First-principles data

According to PET-MAD-S 1.6 (machine-learned potential), rhombohedral Zn5STe4 [R3m] has an elastic constant C44 of 23.37 GPa, a Poisson's ratio (Hill average) of 0.282, a longitudinal speed of sound in a polycrystal of 3.970 km/s, a transverse speed of sound in a polycrystal of 2.186 km/s and an elastic Debye temperature of 242.7 K.
According to GFN1-xTB (tight binding), trigonal InGa5As6 [P31m] has an elastic constant C44 of 21.38 GPa, a Poisson's ratio (Hill average) of 0.299, a Vickers hardness (empirical estimate) of 4.149 GPa, a longitudinal speed of sound in a polycrystal of 4.281 km/s, a transverse speed of sound in a polycrystal of 2.292 km/s and an elastic Debye temperature of 263.7 K.
At the SevenNet-l3i5 (machine-learned potential) level, hexagonal BaCaBO3F [P-6] shows an elastic constant C44 of 29.09 GPa, a Poisson's ratio (Hill average) of 0.324, a longitudinal speed of sound in a polycrystal of 5.181 km/s, a transverse speed of sound in a polycrystal of 2.642 km/s and an elastic Debye temperature of 354.1 K.
At the Stillinger-Weber (force field) level, rhombohedral Cd2Zn5S5Te2 [R3m] shows an elastic constant C44 of 29.63 GPa, a Poisson's ratio (Hill average) of 0.317, a longitudinal speed of sound in a polycrystal of 5.387 km/s, a transverse speed of sound in a polycrystal of 2.786 km/s and an elastic Debye temperature of 323.3 K.
According to PET-OMat-S (machine-learned potential), tetragonal BaMg2AgAu [I4mm] has an elastic constant C44 of 18.64 GPa, a Poisson's ratio (Hill average) of 0.330, a longitudinal speed of sound in a polycrystal of 3.035 km/s, a transverse speed of sound in a polycrystal of 1.529 km/s and an elastic Debye temperature of 171.0 K.
According to PET-OMat-S (machine-learned potential), rhombohedral SrNiZn2 [R3m] has an elastic constant C44 of 10.00 GPa, a Poisson's ratio (Hill average) of 0.314, a longitudinal speed of sound in a polycrystal of 3.725 km/s, a transverse speed of sound in a polycrystal of 1.938 km/s and an elastic Debye temperature of 232.3 K.
At the PET-OMat-S (machine-learned potential) level, trigonal Zr3Al3Si2C4 [P-3m1] shows an elastic constant C44 of 21.41 GPa, a Poisson's ratio (Hill average) of 0.341, a longitudinal speed of sound in a polycrystal of 6.724 km/s, a transverse speed of sound in a polycrystal of 3.303 km/s and an elastic Debye temperature of 460.9 K.
According to PET-MAD-S 1.6 (machine-learned potential), trigonal NbTaMo4 [P3m1] has an elastic constant C44 of 80.80 GPa, a Poisson's ratio (Hill average) of 0.296, a longitudinal speed of sound in a polycrystal of 4.952 km/s, a transverse speed of sound in a polycrystal of 2.665 km/s and an elastic Debye temperature of 348.8 K.
At the PET-OMat-S (machine-learned potential) level, hexagonal strontium disilicide [P63/mmc] shows an elastic constant C44 of 39.63 GPa, a Poisson's ratio (Hill average) of 0.271, a longitudinal speed of sound in a polycrystal of 5.139 km/s, a transverse speed of sound in a polycrystal of 2.878 km/s and an elastic Debye temperature of 332.9 K. In experiments on SrSi2 (P4332), the Debye temperature is 380 K (polycrystal, from elastic constants, quoted from Hashimoto et al.).
At the MACE-MPA-0 (machine-learned potential) level, hexagonal TlAgS [P-6m2] shows an elastic constant C44 of 9.56 GPa, a Poisson's ratio (Hill average) of 0.406, a longitudinal speed of sound in a polycrystal of 2.557 km/s, a transverse speed of sound in a polycrystal of 1.016 km/s and an elastic Debye temperature of 116.0 K.
According to SevenNet-0 (machine-learned potential), tetragonal In4Bi2SbSe [I-42m] has an elastic constant C44 of 9.78 GPa, a highest zone-centre vibration of the computed cell of 145.4 cm⁻¹, an energy of mixing from In4Sb3Se and In4Bi3Se in the I-42m structure of 4.720 meV/atom, a Poisson's ratio (Hill average) of 0.384, a longitudinal speed of sound in a polycrystal of 2.707 km/s and a transverse speed of sound in a polycrystal of 1.173 km/s.
According to PET-MAD-S 1.6+D3(BJ) (machine-learned potential), tetragonal yttrium niobate [I41/amd] has an elastic constant C44 of 34.99 GPa, a Poisson's ratio (Hill average) of 0.346, a longitudinal speed of sound in a polycrystal of 6.449 km/s, a transverse speed of sound in a polycrystal of 3.127 km/s and an elastic Debye temperature of 429.7 K.
At the GAM level, tetragonal Ga5P2AsSb2 [I-4m2] shows an elastic constant C44 of 45.52 GPa, a Poisson's ratio (Hill average) of 0.210, a Vickers hardness (empirical estimate) of 5.803 GPa, a longitudinal speed of sound in a polycrystal of 4.702 km/s, a transverse speed of sound in a polycrystal of 2.848 km/s and an elastic Debye temperature of 318.2 K.
According to MACE-MPA-0 (machine-learned potential), tetragonal SrLa [P4/nmm] has an elastic constant C44 of 14.06 GPa, a Poisson's ratio (Hill average) of 0.268, a longitudinal speed of sound in a polycrystal of 2.902 km/s, a transverse speed of sound in a polycrystal of 1.635 km/s and an elastic Debye temperature of 152.9 K.
At the PET-OMat-S (machine-learned potential) level, tetragonal WVSi4 [P4/nmm] shows an elastic constant C44 of 175.3 GPa, a Poisson's ratio (Hill average) of 0.200, a longitudinal speed of sound in a polycrystal of 7.239 km/s, a transverse speed of sound in a polycrystal of 4.433 km/s and an elastic Debye temperature of 615.0 K.
At the GGA-PBEsol level, rhombohedral Ga2Al3As4Bi [R3m] shows an elastic constant C44 of 29.13 GPa, a Poisson's ratio (Hill average) of 0.275, a longitudinal speed of sound in a polycrystal of 4.625 km/s, a transverse speed of sound in a polycrystal of 2.577 km/s and an elastic Debye temperature of 294.3 K.
At the PET-OMAD-S (machine-learned potential) level, NaBaAgSnTe4 [I-4] (remark: doubtful: the cell is unstable against strain in DFT) shows an elastic constant C44 of 6.76 GPa, a Poisson's ratio (Hill average) of 0.380, a longitudinal speed of sound in a polycrystal of 2.502 km/s, a transverse speed of sound in a polycrystal of 1.103 km/s and an elastic Debye temperature of 114.2 K.
According to SevenNet-l3i5 (machine-learned potential), rhombohedral Pb5Sn3 [R3m] has an elastic constant C44 of 3.71 GPa, a Poisson's ratio (Hill average) of 0.457, a longitudinal speed of sound in a polycrystal of 2.189 km/s, a transverse speed of sound in a polycrystal of 0.614 km/s and an elastic Debye temperature of 59.85 K.
At the PET-OMat-S (machine-learned potential) level, tetragonal AgInSiS4 [I-4] shows an elastic constant C44 of 25.29 GPa, a Poisson's ratio (Hill average) of 0.243, a longitudinal speed of sound in a polycrystal of 3.860 km/s, a transverse speed of sound in a polycrystal of 2.248 km/s and an elastic Debye temperature of 259.6 K.
According to PET-MAD-S 1.6 (machine-learned potential), hexagonal BaAu3B2 [P6/mmm] has an elastic constant C44 of 25.53 GPa, a Poisson's ratio (Hill average) of 0.375, a longitudinal speed of sound in a polycrystal of 3.636 km/s, a transverse speed of sound in a polycrystal of 1.628 km/s and an elastic Debye temperature of 213.3 K.
At the PET-OMat-S (machine-learned potential) level, tetragonal VGeO4 [I-4] shows an elastic constant C44 of 8.82 GPa, a Poisson's ratio (Hill average) of 0.265, a longitudinal speed of sound in a polycrystal of 3.276 km/s, a transverse speed of sound in a polycrystal of 1.852 km/s and an elastic Debye temperature of 229.2 K.
According to PET-OMat-S (machine-learned potential), RhAlCu6 [P4/mmm] has an elastic constant C44 of 91.61 GPa, a Poisson's ratio (Hill average) of 0.340, a longitudinal speed of sound in a polycrystal of 5.108 km/s, a transverse speed of sound in a polycrystal of 2.513 km/s and an elastic Debye temperature of 362.5 K.
At the PET-OMAD-S (machine-learned potential) level, rhombohedral HgInPSe [R3m] shows an elastic constant C44 of 19.15 GPa, a Poisson's ratio (Hill average) of 0.324, a longitudinal speed of sound in a polycrystal of 3.624 km/s, a transverse speed of sound in a polycrystal of 1.848 km/s and an elastic Debye temperature of 205.9 K.
At the PET-MAD-S 1.6 (machine-learned potential) level, InGa3Sb4 [P3m1] shows an elastic constant C44 of 21.93 GPa, a Poisson's ratio (Hill average) of 0.256, a Vickers hardness (empirical estimate) of 4.080 GPa, a longitudinal speed of sound in a polycrystal of 3.857 km/s, a transverse speed of sound in a polycrystal of 2.210 km/s and an elastic Debye temperature of 234.1 K.
According to MACE-MPA-0 (machine-learned potential), trigonal Co2Ge2Si [P-3m1] has an elastic constant C44 of 64.54 GPa, a Poisson's ratio (Hill average) of 0.339, a longitudinal speed of sound in a polycrystal of 5.997 km/s, a transverse speed of sound in a polycrystal of 2.962 km/s and an elastic Debye temperature of 420.4 K.
At the EAM (force field) level, tetragonal AgCo7 [P4/mmm] shows an elastic constant C44 of 92.78 GPa, a Poisson's ratio (Hill average) of 0.364, a longitudinal speed of sound in a polycrystal of 5.049 km/s, a transverse speed of sound in a polycrystal of 2.333 km/s and an elastic Debye temperature of 341.9 K.
At the PET-OMat-S (machine-learned potential) level, rhombohedral CdCu3O4 [R3m] shows an elastic constant C44 of 9.08 GPa, a Poisson's ratio (Hill average) of 0.435, a longitudinal speed of sound in a polycrystal of 4.811 km/s, a transverse speed of sound in a polycrystal of 1.635 km/s and an elastic Debye temperature of 237.0 K.
At the GGA-PBEsol level, Sr2AgZn [Fm-3m] shows an elastic constant C44 of 20.44 GPa, a Drude plasma energy (mean over directions) of 5.121 eV, a resistivity times mean free path, ρλ (mean over directions) of 11.79 10⁻¹⁶ Ω m², a Poisson's ratio (Hill average) of 0.264, a longitudinal speed of sound in a polycrystal of 3.253 km/s and a transverse speed of sound in a polycrystal of 1.843 km/s.
According to GGA-PBEsol, rhombohedral In5PAs3Sb [R3m] has an elastic constant C44 of 22.22 GPa, a Poisson's ratio (Hill average) of 0.302, a Vickers hardness (empirical estimate) of 3.702 GPa, a longitudinal speed of sound in a polycrystal of 3.975 km/s, a transverse speed of sound in a polycrystal of 2.116 km/s and an elastic Debye temperature of 229.5 K.
At the MACE-MPA-0 (machine-learned potential) level, tetragonal MgFeO2 [I41/amd] (remark: doubtful: it relaxed to a cell whose proportions differ from the given one's by over 8%) shows an elastic constant C44 of 73.35 GPa, a Poisson's ratio (Hill average) of 0.345, a longitudinal speed of sound in a polycrystal of 6.733 km/s, a transverse speed of sound in a polycrystal of 3.277 km/s and an elastic Debye temperature of 500.6 K.
According to PET-OMat-S (machine-learned potential), rhombohedral LaNiZnSi [R3m] has an elastic constant C44 of 28.17 GPa, a Poisson's ratio (Hill average) of 0.323, a longitudinal speed of sound in a polycrystal of 4.440 km/s, a transverse speed of sound in a polycrystal of 2.272 km/s and an elastic Debye temperature of 283.0 K.
According to MACE-MPA-0 (machine-learned potential), Ba2PdAuP2 [P-6m2] has an elastic constant C44 of 27.33 GPa, a Poisson's ratio (Hill average) of 0.291, a longitudinal speed of sound in a polycrystal of 3.889 km/s, a transverse speed of sound in a polycrystal of 2.112 km/s and an elastic Debye temperature of 239.0 K.